First-principles data

Sn2Al4TeS (space group I-4) was studied in r2SCAN, where its average volume per atom equals 27.5 Å^3/atom.
alpha-gallium(III) oxide (space group R-3c) was studied in r2SCAN, where its calculated band gap equals 3.55 eV. Experimentally, it has a band gap of 5.1 eV (α, corundum).
Nb4Ti2N3 (space group Cm) was studied in r2SCAN, where its unit-cell edge length a equals 5.281 Å, its unit-cell edge length b equals 9.083 Å, its c equals 4.886 Å, its density ρ equals 7.218 g cm⁻³, its average nearest-neighbor distance ⟨dNN⟩ equals 2.115 Å and its conventional unit-cell parameter β equals 91.06 °.
Within SCAN0, Na4H2O2BrCl (space group Pm) (remark: doubtful: it includes the strain energy of another functional's geometry) is found to have a formation energy referenced to the P21/m phases of Na2HOCl and Na2HOBr of 3.559 meV atom⁻¹.
CaGeP2O8 (space group C2/m) was studied in r2SCAN, where its average volume per atom equals 11.5 Å^3/atom. Experiment gives CaGeP2O8 (C2/c) a volume of 11.48 Å³/atom (293 K, diffraction).
Within HSE06, Mo2V3 (space group R-3m) (remark: without LO-TO splitting) is found to have a highest Γ-point phonon frequency of 283 cm-1.
Within r2SCAN+D4, Cu2LuLaO2Se2 (space group P4mm) (-2% (100) biaxial strain) is found to have a lowest q = 0 optical phonon frequency ν_opt (minus sign if imaginary) of 55.44 cm-1, a direction-averaged optical dielectric constant of 7.403 and an orientationally averaged refractive index in the long-wavelength limit of 2.721.
Within PBEsol, CuNiAgHf (space group Pmmm) (lattice parameters set to HfRhNiCu values) is found to have a calculated band gap of 0.00 eV.
Sr2RuH6 (space group Fm-3m) was studied in PBEsol, where its average volume per atom equals 11.8 Å^3/atom. Experimentally, Sr2RuH6 (Fm-3m) has a volume of 12.19 Å³/atom (diffraction).
Within PBEsol, RhLaSi (space group P4/nmm) (lattice parameters set to CaRhSi values) is found to have a calculated band gap of 0.00 eV. In experiments on unstrained RhLaSi (cubic, P213), the band gap is 0 eV (a metal, no gap).
SrRuNiSi2 (space group I-4m2) was studied in MS2, where its average volume per atom equals 17.0 Å^3/atom.
BaPt3P (space group P4mm) was studied in LDA, where its density of states N(E) averaged over approximately EF ± 0.2 eV equals 0.600 states/eV per atom.
MoW3S4Te4 (space group P3m1) (-3% (0001) biaxial strain) was studied in HSE06+D3(BJ), where its calculated band gap equals 0.00 eV.
Within HSE06, Al3CoRu2 (space group P4/mmm) is found to have an elastic constant C33 of 385.9 GPa, an elastic constant C44 of 128.9 GPa, a Poisson's ratio (Voigt–Reuss–Hill average) of 0.245, a polycrystalline longitudinal elastic wave velocity vl of 7.164 km s⁻¹, a polycrystalline transverse sound velocity of 4.163 km s⁻¹ and a Debye temperature derived from elastic moduli of 591.8 K.
Within rSCAN, TiZn2Si (space group P4/mmm) (+2% biaxial strain in the (001) plane, other dimensions held) is found to have a density of states N(E) averaged over approximately EF ± 0.2 eV of 0.290 states/eV per atom, a mean magnitude of the group velocity on the Fermi surface of 6.441 10⁵ m/s, an E_strain of 9.889 meV atom⁻¹ and a mean biaxial stress (tension positive) of 5.940 GPa.
Within r2SCAN, half-Heusler BiRhZr (-2% (001) biaxial strain) is found to have a density ρ of 10.41 g cm⁻³, an average nearest-neighbor distance ⟨dNN⟩ of 2.755 Å, a shortest center-to-vertex distance in the Rh coordination polyhedron of 2.755 Å, a longest Rh bond length in the first coordination shell of 2.755 Å and an out-of-plane strain normal to (001) of 1.887 %.
Au4Cu2Ga (space group I4/mmm) was studied in r2SCAN, where its unit-cell edge length a equals 5.847 Å, its c equals 6.750 Å, its density ρ equals 14.17 g cm⁻³ and its average nearest-neighbor distance ⟨dNN⟩ equals 2.668 Å.
Within r2SCAN, Sn2BaCs2Te4 (space group C2/m) is found to have a calculated minimum direct energy gap of 0.971 eV.
Bi2PdLa (space group P4/nmm) was studied in WC, where its calculated band gap equals 0.00 eV.
Within r2SCAN+D3(BJ), D022 niobium trialuminide is found to have an average volume per atom of 15.5 Å^3/atom.
Within rVV10, orthorhombic silicon disulfide (uniaxially strained by +1.5% along [100]) (remark: doubtful: it relaxed to a cell whose proportions differ from the given one's by over 8%) is found to have an E_strain of 0.104 meV atom⁻¹ and a tension-positive uniaxial stress of 0.092 GPa.
delafossite PdRhO2 was studied in AM05, where its lowest q = 0 optical phonon frequency ν_opt (minus sign if imaginary) equals 142.2 cm-1.
ordered Mg0.8Zn0.2O (space group I4/mmm) (+1.2% (001) biaxial strain) was studied in PBEsol, where its lowest q = 0 optical phonon frequency ν_opt (minus sign if imaginary) equals 130.2 cm-1, its directionally averaged lattice thermal conductivity κL at room temperature equals 16.60 W m⁻¹ K⁻¹, its κL (⊥ c, 300 K) equals 18.15 W m⁻¹ K⁻¹ and its average lattice thermal conductivity of the isotopically pure crystal at room temperature equals 17.15 W m⁻¹ K⁻¹.
Within BEEF-vdW, Ba2ZnWO6 (space group Fm-3m) is found to have an average volume per atom of 14.0 Å^3/atom. Experimentally, it has a volume of 13.37 Å³/atom (diffraction).